Calculated properties

(010)-oriented SnCu2S3 surface [No. 44], 22.8 Å film by PBEsol => valence band maximum below the vacuum level 4.79 eV; vs experimental value: SnCu2S3 (Cc): ionisation energy = 5.18 eV (powder, photoemission yield spectroscopy)
(100)-oriented wurtzite-derived Mg2SbN3 surface [No. 36], 10.3 Å film by PBEsol => valence band maximum below the vacuum level 4.95 eV
(11-20)-oriented Cd2Mg2KAs3 surface [No. 166], 8.8 Å film by r2SCAN => valence band maximum below the vacuum level 4.61 eV
(100)-oriented CdPb2S3 surface [No. 44], 10.6 Å film by rev-vdW-DF2 => valence band maximum below the vacuum level 4.65 eV
(100)-oriented Al2CaTe4 surface [No. 97], 8.0 Å film by HSE06 => valence band maximum below the vacuum level 6.25 eV
(11-20)-oriented Li2HCl surface [No. 166], 5.0 Å film by LDA => valence band maximum below the vacuum level 5.24 eV
TeSe2 [R-3m], sheet, 2 layers by LDA => valence band maximum below the vacuum level 5.59 eV
(11-20)-oriented Al2In3N4As surface [No. 160], 5.3 Å film by HSEsol => valence band maximum below the vacuum level 5.37 eV
In2VO5 [Cmcm], (010) surface, 10.7 Å film by HISS => valence band maximum below the vacuum level 5.62 eV
(100)-oriented Al2GaN3 surface [No. 12], 6.2 Å film by HSE06 => valence band maximum below the vacuum level 5.24 eV
(100)-oriented CuLaS2 surface [No. 62], 7.2 Å film by r²SCAN+SOC => valence band maximum below the vacuum level 5.10 eV
Ba2AuO2I [R-3m], (11-20) surface, 10.8 Å film by r2SCAN => valence band maximum below the vacuum level 3.90 eV